{"formula": "Cs2AuTiF6", "sg": "Fm-3m", "case": "pressure: 3 GPa", "xc": "WC", "electronic DOS g(EF) [states/eV per atom]": 0.575}
{"formula": "MgZnO2", "sg": "P-4m2", "experiment": "MgZnO2 (alloy, P63mc): band gap 4.5 eV (film)", "xc": "PBEsol", "theoretical lowest direct bandgap [eV]": 1.807}
{"formula": "2H-WS2", "case": "(0001)-plane biaxial strain: +3%, cell clamped out of plane", "experiment": "unstrained WS2 (P63/mmc): highest zone-centre phonon 438.3 cm⁻¹ (powder, 300 K, infrared reflectance)", "xc": "r2SCAN+rVV10", "remark": "without LO-TO splitting", "highest phonon wavenumber at q = 0 (without LO–TO splitting) [cm-1]": 425}
{"formula": "CdP2", "sg": "I4122", "experiment": "CdP2 (Pna21): volume 23.07 Å³/atom (diffraction)", "xc": "SevenNet-0 (machine-learned potential)", "mean atomic volume [Å3/atom]": 23.3}